Ti₄CSb₂P (P-3m1, No. 164)
functional: r²SCAN
DOS(E_F) (with SOC): 0.68 per eV per atom

AgZr₅Ge₃ (P6₃/mcm, No. 193)
functional: r²SCAN
Zr 4d contribution to N(E_F) in states per eV per Zr atom: 0.57
Ag 4d contribution to N(E_F) in states per eV per Ag atom: 0.026
Ge 4s contribution to N(E_F) in states per eV per Ge atom: 0.013
Ge 4p contribution to N(E_F) in states per eV per Ge atom: 0.089

K(UO₂)₂(C₂O₄)₂(OH)·2H₂O (P2₁/m, No. 11)
functional: r²SCAN+U
magnetization M: 0.00 Bohr magnetons per atom

V₂TaAg₂S₆ (P-1, No. 2)
functional: r²SCAN
formation energy per atom: -0.91 eV per atom

rhombohedral zinc thioindate
functional: HSE
calculated E_g (direct): 1.10 eV
calculated E_g (with SOC): 1.09 eV
expt.: band gap = 2.86 eV (single crystal, optical absorption at room temperature), band gap = 2.99 eV (single crystal, 91 K, optical absorption)

Mn2V3O8 (C2/m)
functional: r²SCAN+U
formation energy per atom: -2.35 eV per atom

HfCoSr₄O₈ (Cmmm, No. 65)
functional: r²SCAN+U
average spin moment m_s per Co site including the moments it induces: 1 Bohr magnetons

NiIr4Ga3 (I4/mmm)
functional: r²SCAN
log-log slope of magnetic moment versus volume: 0.56
bulk modulus (K): 252 GPa